BaPb3Se4 (barium lead selenide) (Pm-3m) by DFT (PBE) -> atomic volume 31.9 Å3/atom
HfSiTe (P4/nmm) by DFT (PBEsol) -> density 8.793 g/cm3, ⟨dNN⟩ 2.743 Å, length of lattice vector a 3.638 Å, cell length c 9.538 Å, Te-site bond length averaged over the 5 nearest neighbours 3.040 Å [expt.: density = 8.47 g/cm³ (calculated from lattice parameters), a = 3.67, c = 9.73 Å (diffraction)]